W2MoAl [P4_2/mmc, tetragonal], Zn_Al, 1 out of 8; r2SCAN meta-GGA; lattice parameter along the a axis 4.984 Å; unit-cell parameter c 4.915 Å; average distance from the impurity site to the 12 nearest atoms 2.769 Å; change in average atomic volume -0.184 %
In3Se2S2 [C2/m, monoclinic]; r2SCAN meta-GGA; lattice parameter along the a axis 12.91 Å; b-axis lattice constant 3.886 Å; unit-cell parameter c 6.770 Å; crystal density 5.596 g/cc; ⟨dNN⟩ 2.686 Å; β angle of the conventional unit cell 98.24 degrees
α-SnF2 [C2/c]; HSE06 hybrid DFT; lattice parameter along the a axis 13.58 Å; b-axis lattice constant 5.172 Å; unit-cell parameter c 14.07 Å; β angle of the conventional unit cell 110.0 degrees; vs observed: a = 13.353, b = 4.907, c = 13.786 Å (diffraction, on the paper's own axes)
K2SCl6 [Fm-3m, cubic], Se_Cl, 1 out of 24; r2SCAN meta-GGA; lattice parameter along the a axis 9.771 Å; ⟨dNN⟩ at the dopant site 2.263 Å; change in average atomic volume 1.214 %
rutile SnO2, Ti_Sn, 1 out of 8; HSE06 hybrid DFT; lattice parameter along the a axis 4.734 Å; unit-cell parameter c 3.161 Å; average distance from the impurity site to the 6 nearest atoms 1.978 Å; change in average atomic volume -1.761 %
PdTe2 [Pnma, orthorhombic], Br_Te (site 2 of 2), 1 out of 16; r2SCAN meta-GGA; lattice parameter along the a axis 14.14 Å; b-axis lattice constant 4.065 Å; unit-cell parameter c 5.313 Å; average distance from the impurity site to the 3 nearest atoms 2.760 Å; change in average atomic volume 0.275 %
NbSn2S6, sheet; DFT (PBEsol); lattice parameter along the a axis 3.529 Å; b-axis lattice constant 19.29 Å; vertical distance between the top and bottom atoms 3.013 Å
Rb2AgBiCl6 [I4/m, tetragonal], S_Cl (4-fold site), 1 out of 18; r2SCAN meta-GGA; lattice parameter along the a axis 7.361 Å; unit-cell parameter c 10.99 Å; average distance from the impurity site to the 2 nearest atoms 2.474 Å; change in average atomic volume -1.282 %
RhCo2Al4 [R-3m, rhombohedral]; r2SCAN meta-GGA; lattice parameter along the a axis 4.070 Å; unit-cell parameter c 19.46 Å; crystal density 5.865 g/cc; ⟨dNN⟩ 2.426 Å; minimum nearest-neighbour distance 2.402 Å
beta-Sr2SiO4 [P21/c]; HSE06 hybrid DFT; lattice parameter along the a axis 5.694 Å; b-axis lattice constant 7.086 Å; unit-cell parameter c 11.01 Å; vs observed: a = 5.661, b = 7.081 Å (298 K, synchrotron powder X-ray diffraction, on the paper's own axes)
Cu3AsSe4 [I-42m], Mg substituting for As, 1 in 4; r2SCAN meta-GGA; lattice parameter along the a axis 5.548 Å; unit-cell parameter c 11.14 Å; average distance from the impurity site to the 4 nearest atoms 2.529 Å; change in average atomic volume 0.118 %
AgNCO [P2_1/m, monoclinic], Cr_Ag, 1 out of 8; r2SCAN+rVV10; lattice parameter along the a axis 3.265 Å; b-axis lattice constant 6.089 Å; unit-cell parameter c 5.631 Å; average distance from the impurity site to the 2 nearest atoms 2.033 Å; change in average atomic volume -0.259 %
Pt2Te3 [R-3m], Sb substituting for Pt (next to 3 Pt and 3 Te), 1 in 16; r2SCAN+D3(BJ); lattice parameter along the a axis 4.027 Å; unit-cell parameter c 51.42 Å; average distance from the impurity site to the 6 nearest atoms 2.814 Å; change in average atomic volume 0.977 %
Ti5Se4 [I4/m, tetragonal], I_Se, 1 out of 12; r2SCAN meta-GGA; lattice parameter along the a axis 9.733 Å; unit-cell parameter c 3.504 Å; average distance from the impurity site to the 6 nearest atoms 2.790 Å; change in average atomic volume 1.287 %
Zr3Ti2NbN6 [P3m1, trigonal], C_N (site 3 of 6), C doping level: 16.7%; r2SCAN meta-GGA; lattice parameter along the a axis 3.162 Å; unit-cell parameter c 15.40 Å; average distance from the impurity site to the 6 nearest atoms 2.237 Å; change in average atomic volume 1.236 %
HfTiS4 [C2/m, monoclinic]; HSE06+D3; lattice parameter along the a axis 13.30 Å; b-axis lattice constant 3.509 Å; unit-cell parameter c 6.074 Å; crystal density 4.666 g/cc; ⟨dNN⟩ 2.442 Å; β angle of the conventional unit cell 117.0 degrees
RuRh7Pt4 [P-3m1, trigonal], Au_Rh (site 4 of 4), Au doping level: 14.3%; r2SCAN meta-GGA; lattice parameter along the a axis 2.730 Å; unit-cell parameter c 27.05 Å; average distance from the impurity site to the 12 nearest atoms 2.810 Å; change in average atomic volume 2.151 %
Ba2Sr8Mg [C2/m, monoclinic]; r2SCAN meta-GGA; lattice parameter along the a axis 19.96 Å; b-axis lattice constant 6.556 Å; unit-cell parameter c 10.12 Å; crystal density 2.789 g/cc; ⟨dNN⟩ 3.933 Å; β angle of the conventional unit cell 115.9 degrees
Sr2Ni4SnSb3 [P-4m2, tetragonal]; r2SCAN meta-GGA; lattice parameter along the a axis 4.462 Å; unit-cell parameter c 10.32 Å
3R graphite (C); r2SCAN+rVV10; lattice parameter along the a axis 2.455 Å; vs observed: a = 2.461, c = 10.061 Å (graphite β, rhombohedral, hexagonal axes)
orthorhombic RuB2, Zn_Ru, 1 out of 8; r2SCAN meta-GGA; lattice parameter along the a axis 2.850 Å; b-axis lattice constant 4.655 Å; unit-cell parameter c 4.056 Å; average distance from the impurity site to the 8 nearest atoms 2.242 Å; change in average atomic volume 0.067 %
chalcopyrite CdSiAs2, Zr_Cd, 1 out of 8; r2SCAN meta-GGA; lattice parameter along the a axis 5.934 Å; unit-cell parameter c 10.95 Å; average distance from the impurity site to the 4 nearest atoms 2.652 Å; change in average atomic volume 0.600 %
Gd2GeO5 [P2_1/c, monoclinic], Sc_Ge, 1 out of 4; DFT (PBEsol); lattice parameter along the a axis 9.316 Å; b-axis lattice constant 7.085 Å; unit-cell parameter c 6.781 Å; average distance from the impurity site to the 4 nearest atoms 1.971 Å; change in average atomic volume 3.584 %
CsRbMg2Sb2 [P4mm, tetragonal], Ag_Mg, 1 out of 16; r2SCAN meta-GGA; lattice parameter along the a axis 4.900 Å; unit-cell parameter c 8.878 Å; average distance from the impurity site to the 4 nearest atoms 2.976 Å; change in average atomic volume -0.257 %